We ran revPBE on CuAu-ordered InGaSb2 and found that its volume is 33.9 Å³ per atom.
We ran PET-OMat-S (machine-learned potential) on hexagonal Au2AlSn in P-6m2 (-0.75% uniaxial strain along [0001]) and found that its volume is 21.3 Å³ per atom.
When CsRbCl8 in Pc is calculated with GGA-PBE (remark: doubtful), the volume is 34.1 Å³ per atom.
We ran LDA on orthorhombic SrIn2Al2 in Imm2 and found that its volume is 23.9 Å³ per atom.
When Co10NiCu in P3m1 is calculated with EAM (force field), the volume is 11.2 Å³ per atom.
When Hf3TiO8 in P2/m (at 3 GPa) is calculated with GGA-PBE, the volume is 12.0 Å³ per atom.
We ran GGA-PBE on tetragonal TiMo5 in P4/mmm (-1% uniaxial strain along [100]) and found that its volume is 15.7 Å³ per atom.
When orthorhombic Ba2ZrGeO6 in Amm2 is calculated with MACE-MPA-0 (machine-learned potential), the volume is 14.5 Å³ per atom.
When orthorhombic Ru5CoSi2Ge in Amm2 is calculated with GGA-PBEsol, the volume is 13.0 Å³ per atom.
When fluorite-type cobalt disilicide is calculated with AM05, the volume is 12.5 Å³ per atom. As measured, it has a volume of 12.87 Å³/atom (diffraction).
We ran GGA-PBE on rock-salt CrN in Fm-3m (remark: not the ground state; doubtful) and found that its volume is 8.9 Å³ per atom. In the lab, CrN (Fm-3m) shows a volume of 8.92 Å³/atom (diffraction).
We ran GGA-PBEsol on tetragonal SrZrO3 in I4/mcm and found that its volume is 13.7 Å³ per atom. In the lab, SrZrO3 (Pnma) shows a volume of 13.79 Å³/atom (diffraction).
We ran EAM (force field) on Fe8PtNi3 in P-3m1 (+0.75% uniaxial strain along [0001]) and found that its volume is 11.7 Å³ per atom.
When tetragonal MnFeCo in I4mm (+1% uniaxial strain along [100]) is calculated with GGA-PBEsol, the volume is 11.1 Å³ per atom.
We ran SevenNet-l3i5 (machine-learned potential) on orthorhombic Hf3ZrO8 in Amm2 and found that its volume is 11.4 Å³ per atom.
We ran LDA on tetragonal MgZnO2 in P-4m2 and found that its volume is 11.3 Å³ per atom.
We ran GGA-PBE on rhombohedral CrNbCN in R3m and found that its volume is 10.1 Å³ per atom.
We ran GGA-PBEsol on tetragonal Zn3SeTe2 in I-4m2 (+2.4% uniaxial strain along [001]) and found that its volume is 26.2 Å³ per atom.
When orthorhombic strontium chloride (SrCl2) in Pnnm is calculated with MS2, the volume is 33.6 Å³ per atom. In the lab, SrCl2 (Fm-3m) shows a volume of 28.23 Å³/atom (diffraction).
We ran MACE-MPA-0 (machine-learned potential) on orthorhombic indium niobate (InNbO4) in Cmmm and found that its volume is 13.0 Å³ per atom. Measurements on InNbO4 (P2/c) find a volume of 11.96 Å³/atom (diffraction).
When trigonal PbAs2O6 in P-31m (at 5 GPa) is calculated with GGA-PBEsol, the volume is 12.2 Å³ per atom.
We ran SevenNet-0 (machine-learned potential) on monoclinic aluminum tantalate (AlTaO4) in C2/c and found that its volume is 9.6 Å³ per atom. In the lab, AlTaO4 (C2/m) shows a volume of 11.73 Å³/atom (diffraction).
We ran PET-MAD-S 1.6 (machine-learned potential) on monoclinic Hg5Zn3S4Se4 in Cm and found that its volume is 25.2 Å³ per atom.
When Al3PAs2 in P3m1 is calculated with PET-OMat-S (machine-learned potential), the volume is 22.6 Å³ per atom.